DFT results

Task: estimate the LDA result for ZnO [F-43m].
Answer: computed smallest direct gap 0.638 eV
Experiment gives it a band gap of 3.27 eV (zinc blende).

Task: estimate the revPBE+D3(BJ) result for rubidium auride (RbAu) [Pm-3m, cubic] (biaxially strained by +1.5% in the (001) plane).
Answer: computed smallest direct gap 1.908 eV

Task: estimate the HSE06@PBE result for a sheet of AlCl3.
Answer: computed smallest direct gap 7.014 eV

Q: What does optB86b-vdW give for polar orthorhombic zirconia?
A: The computed smallest direct gap is 4.046 eV.
As measured, ZrO2 (monoclinic, P21/c) has a smallest direct gap of 5.3 eV (electron energy loss spectroscopy).

Q: What does PBEsol give for GeSn2N4 [P21/m] (+2% uniaxial strain along [001], other dimensions held)?
A: The computed smallest direct gap is 0.376 eV.

Q: What does GW (G₀W₀@PBE) give for strontium titanate (SrTiO3) [P4/mbm, tetragonal]?
A: The computed smallest direct gap is 3.387 eV.
In experiments on SrTiO3 (cubic perovskite, Pm-3m), the smallest direct gap is 3.75 eV (Γ-Γ).

Q: What does HSE06@PBE give for MgCd2ZnSe4 [Amm2, orthorhombic] (-3.6% [100] uniaxial strain)?
A: The computed smallest direct gap is 1.847 eV.

Q: What does HSE06@PBE give for hafnium silicate (HfSiO4) [P-421m, tetragonal]?
A: The computed smallest direct gap is 5.085 eV.

Q: What does HSE06@PBE give for YLuGa2O6 [I-42m] (at 10 GPa)?
A: The computed smallest direct gap is 5.584 eV.

Task: estimate the GW (G₀W₀@PBE) result for cadmium telluride (CdTe) (biaxially strained by +2% in the (111) plane).
Answer: computed smallest direct gap 0.939 eV
Experiment gives unstrained CdTe (F-43m) a band gap of 1.44 eV.

Task: estimate the PBEsol result for Y3In4AlN8 [C222] (+4.5% uniaxial strain along [100]).
Answer: computed smallest direct gap 0.987 eV

Q: What does optB88-vdW give for silica (SiO2) [C2/c, monoclinic]?
A: The computed smallest direct gap is 6.427 eV.
Experiment gives SiO2 (P42/mnm) an optical gap of 8.75 eV (single crystal, 290 K, optical absorption threshold).

Task: estimate the HSE06@PBE result for BaPbSn2O6 [P4/mmm, tetragonal] (biaxially strained by -0.8% in the (001) plane).
Answer: computed smallest direct gap 3.196 eV

Task: estimate the r2SCANh result for rutile hafnium oxide.
Answer: computed smallest direct gap 5.389 eV
Experiment gives HfO2 (phase not stated) a smallest direct gap of 5.9 eV.

Q: What does PBE give for a nanosheet of arsenic triselenide (As2Se3)?
A: The computed smallest direct gap is 1.828 eV.

Q: What does WC give for Hf2N2O [P21/m]?
A: The computed smallest direct gap is 1.801 eV.